{"formula": "orthorhombic TiSnS4", "sg": "Imma", "case": "external pressure of 2 GPa", "xc": "SevenNet-l3i5 (machine-learned potential)", "volume [Å³/atom]": 21.6}
{"formula": "ZrCrN2", "sg": "P-6m2", "xc": "PET-OMat-S (machine-learned potential)", "volume [Å³/atom]": 10.4}
{"formula": "trigonal NbWSe3Te", "sg": "P3m1", "case": "[1-100] axis strained uniaxially by +1%", "xc": "rev-vdW-DF2", "volume [Å³/atom]": 22.5}
{"formula": "orthorhombic Ag5Cl3Br2", "sg": "Immm", "xc": "PET-OMat-S (machine-learned potential)", "volume [Å³/atom]": 23.2}
{"formula": "trigonal Al3SbAs2", "sg": "P3m1", "xc": "GGA-PBE", "volume [Å³/atom]": 25.7}
{"formula": "hexagonal HfVS4", "sg": "P-6m2", "case": "+0.8% equibiaxial strain in (0001)", "xc": "PBE+D3(BJ)", "volume [Å³/atom]": 19.2}
{"formula": "NaLiB2F8", "sg": "Amm2", "case": "-1% biaxial strain in the (010) plane", "xc": "PET-MAD-S 1.6 (machine-learned potential)", "volume [Å³/atom]": 10.8}
{"formula": "orthorhombic BaCaTi2O6", "sg": "Amm2", "xc": "GGA-PBEsol", "volume [Å³/atom]": 12.1}
{"formula": "trigonal PdCo", "sg": "P3m1", "xc": "PET-OMat-S (machine-learned potential)", "volume [Å³/atom]": 13.3}
{"formula": "skutterudite iridium triantimonide", "xc": "SCAN", "volume [Å³/atom]": 24.8, "measured": "volume = 24.76 Å³/atom (diffraction)"}
{"formula": "tetragonal Co2HfSi2", "sg": "I4/mmm", "xc": "PET-OMat-S (machine-learned potential)", "volume [Å³/atom]": 13.4}
{"formula": "3C-silicon carbide", "case": "+1.5% equibiaxial strain in (001)", "xc": "MACE-MPA-0 (machine-learned potential)", "volume [Å³/atom]": 10.7, "measured": "unstrained SiC (F-43m): volume = 10.35 Å³/atom (diffraction)"}
{"formula": "PbCdSSe", "sg": "R3m", "xc": "PET-OMAD-S (machine-learned potential)", "volume [Å³/atom]": 23.8}
{"formula": "zinc-blende AlP", "sg": "F-43m", "case": "+1.2% biaxial strain in the (110) plane", "xc": "GGA-PBE", "volume [Å³/atom]": 21.3}
{"formula": "Mo2Sn3S10", "sg": "C2/m", "xc": "rev-vdW-DF2", "volume [Å³/atom]": 21.2}
{"formula": "Al2PAs", "sg": "P-4m2", "case": "+2% uniaxial strain along [110]", "xc": "GFN1-xTB (tight binding)", "volume [Å³/atom]": 21.6}
{"formula": "rhombohedral Li2HfWO6", "sg": "R3", "case": "[0001] axis strained uniaxially by +3.6%", "xc": "SevenNet-0 (machine-learned potential)", "volume [Å³/atom]": 11.2}
{"formula": "monoclinic HfSnSe2Te2", "sg": "Pm", "case": "+2.4% equibiaxial strain in (100)", "xc": "r²SCAN+D3(BJ)", "volume [Å³/atom]": 30.1}
{"formula": "rhombohedral Pb2ZrRuO6", "sg": "R3m", "xc": "GGA-PBEsol", "volume [Å³/atom]": 13.2}
{"formula": "trigonal HfTiSe4", "sg": "P-3m1", "case": "[11-20] axis strained uniaxially by +3%", "xc": "rev-vdW-DF2", "volume [Å³/atom]": 23.5}
{"formula": "cubic zinc telluride", "case": "-3% equibiaxial strain in (110)", "xc": "GGA-PBE", "volume [Å³/atom]": 28.4, "measured": "unstrained ZnTe (F-43m): volume = 28.22 Å³/atom (diffraction)"}
{"formula": "AlInO2Se", "sg": "P2/m", "case": "at 10 GPa", "xc": "MACE-MPA-0 (machine-learned potential)", "volume [Å³/atom]": 14.0}
{"formula": "trigonal W3MoS3Se5", "sg": "P3m1", "xc": "GFN1-xTB (tight binding)", "volume [Å³/atom]": 18.3}
{"formula": "zinc-blende GaAs", "sg": "F-43m", "case": "+2% biaxial strain in the (001) plane", "xc": "LDA", "volume [Å³/atom]": 22.7, "measured": "unstrained GaAs (F-43m): volume = 22.59 Å³/atom (diffraction)"}